Calculated properties

PBEsol run on monoclinic Cs2HgCl4 (caesium tetrachloromercurate) in P2_1, -0.8% (010) biaxial strain finished: average volume per atom = 35.4 Å³ per atom; vs observed: unstrained Cs2HgCl4 (Pnma): volume = 35.76 Å³/atom (295 K, diffraction)
PBE run on rhombohedral ordered InP0.2As0.4Sb0.4 in R3m finished: average volume per atom = 31.6 Å³ per atom
r²SCAN run on rhombohedral ZrNb3C4 in R-3m finished: average volume per atom = 11.7 Å³ per atom
LDA run on orthorhombic ordered PbTi0.5Hf0.5O3 in Pmm2, -1% (001) biaxial strain finished: average volume per atom = 12.9 Å³ per atom
PBEsol run on trigonal CaH12O6Br2 in P321 finished: average volume per atom = 10.4 Å³ per atom; vs observed: volume = 11.04 Å³/atom (diffraction)
PBEsol run on AlNbO4 in P-4m2 finished: average volume per atom = 9.7 Å³ per atom
MACE-MPA-0+D3(BJ) (machine-learned potential) run on tetragonal BAlN2 in P-4m2 finished: average volume per atom = 8.0 Å³ per atom
PBEsol run on trigonal ordered Cd0.5Zn0.5O in P3m1, uniaxial [0001] strain of +1% finished: average volume per atom = 13.9 Å³ per atom
MACE-MPA-0 (machine-learned potential) run on IrCo2 in C2/c, -1.5% biaxial strain in the (001) plane finished: average volume per atom = 11.9 Å³ per atom
PBEsol run on β-tritin tetranitride in P6_3/m, uniaxial [0001] strain of -4.5% finished: average volume per atom = 16.2 Å³ per atom
PBE+D3 run on thortveitite-type indium pyrosilicate, uniaxial [100] strain of -1.2% finished: average volume per atom = 12.3 Å³ per atom; vs observed: unstrained In2Si2O7 (C2/m): volume = 11.89 Å³/atom (300 K, diffraction)
SevenNet-0 (machine-learned potential) run on orthorhombic Te2MoO9 in Cmmm finished: average volume per atom = 15.1 Å³ per atom
PBEsol run on monoclinic ordered Hg0.5Zn0.5Te in Pm finished: average volume per atom = 30.9 Å³ per atom
RPBE run on LiBaAs in P-6m2, +1.2% biaxial strain in the (0001) plane finished: average volume per atom = 29.4 Å³ per atom
vdW-DF-cx run on AuZn in R-3m finished: average volume per atom = 16.0 Å³ per atom; vs observed: AuZn (Pm-3m): volume = 15.58 Å³/atom (diffraction)
SCAN run on cubic Ta4CN3 in Pm-3m finished: average volume per atom = 10.6 Å³ per atom
PBE run on WO2 in Pa-3 finished: average volume per atom = 10.4 Å³ per atom; vs observed: WO2 (P21/c): volume = 11.09 Å³/atom (diffraction)
PBE run on NbVSe4 in Cmmm (remark: not the ground state) finished: average volume per atom = 22.6 Å³ per atom
PBE+rVV10L run on CuAu-ordered GaP0.5As0.5 finished: average volume per atom = 21.9 Å³ per atom
PBEsol run on orthorhombic Fe2PtNi in Cmmm, +3% (010) biaxial strain finished: average volume per atom = 12.6 Å³ per atom
LDA run on orthorhombic ordered Ge0.5Sn0.5O2 in Cmmm, uniaxial [010] strain of +1.5% finished: average volume per atom = 10.5 Å³ per atom
MACE-MPA-0 (machine-learned potential) run on hexagonal CoSe (cobalt monoselenide) in P6_3/mmc finished: average volume per atom = 15.0 Å³ per atom; vs observed: volume = 15.12 Å³/atom (diffraction)
r²SCAN run on orthorhombic CoNi2B3 in Amm2 finished: average volume per atom = 7.8 Å³ per atom
CHGNet 0.3.0 (machine-learned potential) run on orthorhombic WNiSi in Amm2 finished: average volume per atom = 12.5 Å³ per atom
SevenNet-l3i5 (machine-learned potential) run on monoclinic La3Re2O10 in C2/m, -0.75% (001) biaxial strain finished: average volume per atom = 13.7 Å³ per atom; vs observed: unstrained La3Re2O10 (C2/m): volume = 13.31 Å³/atom (diffraction)
GFN1-xTB (tight binding) run on tetragonal ordered InP0.125As0.875 in I-42m, +0.75% (110) biaxial strain finished: average volume per atom = 28.1 Å³ per atom
PET-MAD-S 1.6 (machine-learned potential) run on rhombohedral Ga4Al3P7 in R3m finished: average volume per atom = 20.4 Å³ per atom
PBEsol run on triclinic Ga2ScAlO6 in P1, +1.5% (100) biaxial strain finished: average volume per atom = 10.9 Å³ per atom
LDA run on hexagonal MoPb2 in P6_422, uniaxial [1-100] strain of -0.75% finished: average volume per atom = 21.3 Å³ per atom
PET-MAD-S 1.6 (machine-learned potential) run on tetragonal CsScBr2Cl in P4/mmm finished: average volume per atom = 30.4 Å³ per atom
optB88-vdW run on monoclinic NbVO5 in Cm finished: average volume per atom = 13.3 Å³ per atom
PBEsol run on InSb (indium monoantimonide) finished: average volume per atom = 34.7 Å³ per atom; vs observed: volume = 33.85 Å³/atom (diffraction)